Simulation summary

orthorhombic Al₃InAsSb₃ [Amm2, #38], Ga-on-Al substitution (next to 1 As and 3 Sb), 1 out of 12
functional: PBEsol
calculated widest gap near the Fermi level: 0.293 eV
calculated gap between filled and empty levels: 0.293 eV

monoclinic GeNO₂ [Pm, #6]
functional: HSE06+D3(BJ)
calculated widest gap near the Fermi level: 5.468 eV
calculated gap between filled and empty levels: 5.468 eV

rhombohedral RhYH₆ [R-3m, #166], La-on-Y substitution, 1 out of 8
functional: GW (G0W0@r2SCAN)
calculated widest gap near the Fermi level: 2.623 eV
calculated gap between filled and empty levels: 2.623 eV

chalcopyrite AgInS2 [I-42d]
functional: WC
calculated widest gap near the Fermi level: 0.445 eV
calculated gap between filled and empty levels: 0.445 eV
measured: band gap 1.9 eV (chalcopyrite, direct, at unspecified low temperature, electroreflectance)

triclinic sodium orthotitanate [P-1, #2], neutral H in an interstitial position, supercell of 36 atoms
functional: HSE06
calculated widest gap near the Fermi level: 4.381 eV
calculated gap between filled and empty levels: 0.000 eV

monoclinic C₂NH₈Br [P2₁/m, #11], Te-on-Br substitution, 1 out of 4
functional: DD-RSH-CAM
remark: doubtful
calculated widest gap near the Fermi level: 3.267 eV

ZnAl2Te4 [I-4], Pb substituting for Al (site 2 of 2), 1 in 10
functional: HSE06
calculated widest gap near the Fermi level: 1.186 eV
net spin moment of the cell: 1 μB
largest spin moment on one atom: 0.157 μB

SiGe [R3], Mg substituting for Si (site 3 of 4), 1 in 24
functional: r2SCAN
calculated widest gap near the Fermi level: 0.392 eV
calculated gap between filled and empty levels: 0.000 eV
measured: Si0.5Ge0.5 (alloy, amorphous): optical gap 1.45 eV (film, hydrogenated a-Si,Ge:H, about 50 at.% Ge, glow discharge, Tauc plot)

rhombohedral Pb₈SSe₃Te₄ [R-3m, #166]
functional: HSE06
calculated widest gap near the Fermi level: 0.947 eV
calculated gap between filled and empty levels: 0.947 eV

Rb2LiLuCl6 [Fm-3m], neutral Li vacancy, 40-atom cell
functional: HSE06
remark: doubtful: the moment doesn't fit the electron count, so bands are partly filled on this k-mesh
calculated widest gap near the Fermi level: 6.663 eV
calculated gap between filled and empty levels: 0.000 eV
net spin moment of the cell: 0.776 μB
largest spin moment on one atom: 0.067 μB

PdCl2, neutral Pd-on-Cl antisite in a sheet, 36-atom cell
functional: HSE06
calculated widest gap near the Fermi level: 1.270 eV
calculated gap between filled and empty levels: 1.270 eV
net spin moment of the cell: 1 μB
largest spin moment on one atom: 0.234 μB

chalcopyrite copper indium disulfide
functional: MVS
calculated widest gap near the Fermi level: 0.823 eV
calculated gap between filled and empty levels: 0.823 eV
measured: band gap 1.53 eV (chalcopyrite, single crystal, 300 K, spectroscopic ellipsometry)

trigonal elemental sulfur [P3₂21, #154], substitutional Ag, 1 out of 54
functional: M08-SO
remark: doubtful
calculated widest gap near the Fermi level: 3.358 eV
measured: undoped S (native sulfur, Fddd): band gap 2.6 eV (approximate)

monoclinic Zn₂Hg₂S₃Se [Pm, #6], neutral missing S atom (site 1 of 3), supercell of 32 atoms
functional: vdW-DF3-opt2
calculated widest gap near the Fermi level: 0.995 eV
calculated gap between filled and empty levels: 0.995 eV

Bi2Ge3O9 [P63/m], Mg substituting for Bi, 1 in 4
functional: HSE06
calculated widest gap near the Fermi level: 4.168 eV
calculated gap between filled and empty levels: 0.363 eV
largest spin moment on one atom: 0.153 μB

tetragonal Bi₂MgO₆ [P4₂/mnm, #136], Zn-on-Mg substitution, 1 out of 4
functional: r2SCAN0
calculated widest gap near the Fermi level: 2.212 eV
calculated gap between filled and empty levels: 2.212 eV
measured: undoped Bi2MgO6 (P42/mnm): optical gap 1.61 eV (diffuse reflectance)

rhombohedral indium gallium zinc oxide [R3m, #160], As-on-In substitution, 1 out of 4
functional: HSE06
calculated widest gap near the Fermi level: 2.307 eV
calculated gap between filled and empty levels: 2.307 eV
measured: undoped InGaZnO4 (phase not stated): band gap 3.4 eV

tetragonal SrHfO3 [I4/mcm], K substituting for Sr, 1 in 6
functional: BEEF-vdW
calculated widest gap near the Fermi level: 4.232 eV
calculated gap between filled and empty levels: 0.000 eV
measured: undoped SrHfO3 (cubic perovskite, Pm-3m): band gap 6.1 eV

triclinic CoS₂₆ [P1, #1]
functional: LDA
calculated widest gap near the Fermi level: 0.353 eV
calculated gap between filled and empty levels: 0.353 eV

rhombohedral InTl₂YBr₆ [R3, #146], Pb-on-Tl substitution (site 2 of 2), 1 out of 6
functional: PBEsol
calculated widest gap near the Fermi level: 1.683 eV
calculated gap between filled and empty levels: 0.370 eV

tetragonal Mg₂KRbH₆ [P4/mmm, #123], neutral missing K atom, supercell of 40 atoms
functional: HSE06
calculated widest gap near the Fermi level: 3.308 eV
calculated gap between filled and empty levels: 0.000 eV

rhombohedral CsClF₂ [R-3m, #166], I-on-Cl substitution, 1 out of 8
functional: DSH
calculated widest gap near the Fermi level: 7.873 eV
calculated gap between filled and empty levels: 7.873 eV

rhombohedral MgSrS₂O₈ [R-3, #148]
functional: HSE06
calculated widest gap near the Fermi level: 8.110 eV
calculated gap between filled and empty levels: 8.110 eV

orthorhombic Mg₃CaO₄ [Pmmm, #47], neutral missing O atom (site 3 of 3), supercell of 32 atoms
functional: DSH
remark: doubtful
calculated widest gap near the Fermi level: 4.315 eV

alpha-strontium metatantalate, As-on-O substitution (site 2 of 4), 1 out of 24
functional: evGW@r2SCAN
remark: doubtful
calculated widest gap near the Fermi level: 2.287 eV
measured: undoped SrTa2O6 (orthorhombic, Pnma): band gap 4.4 eV

β-magnesium molybdate, Mn-on-Mg substitution (site 2 of 2), 1 out of 8
functional: PBEsol
calculated widest gap near the Fermi level: 1.453 eV
calculated gap between filled and empty levels: 1.453 eV
measured: undoped MgMoO4 (C2/m): band gap 4.97 eV (single crystal, optical absorption edge)

monoclinic Al₇P₅As₂ [Cm, #8]
functional: ωB97X
calculated widest gap near the Fermi level: 6.792 eV
calculated gap between filled and empty levels: 6.792 eV

HfZrPtSe6 [P3m1], neutral Pt-on-Se antisite (site 5 of 6), 36-atom cell
functional: HSE06
calculated widest gap near the Fermi level: 0.985 eV
calculated gap between filled and empty levels: 0.985 eV

tetragonal ordered In₀.₂Al₀.₈P [I-4m2, #119]
functional: PBE0
calculated widest gap near the Fermi level: 2.876 eV
calculated gap between filled and empty levels: 2.876 eV

rhombohedral barium bismuth oxide
functional: optB88-vdW
calculated widest gap near the Fermi level: 0.409 eV
calculated gap between filled and empty levels: 0.409 eV

zircon-type lutetium vanadate, S-on-O substitution, 1 out of 24
functional: DD-RSH-CAM
calculated widest gap near the Fermi level: 4.822 eV
calculated gap between filled and empty levels: 4.822 eV
measured: undoped LuVO4 (I41/amd): band gap 3.79 eV (normal-incidence reflectance maximum)

trigonal HgScRbBr₆ [P312, #149], neutral H in an interstitial position, supercell of 27 atoms
functional: vdW-DF3-opt1
calculated widest gap near the Fermi level: 1.549 eV
calculated gap between filled and empty levels: 0.000 eV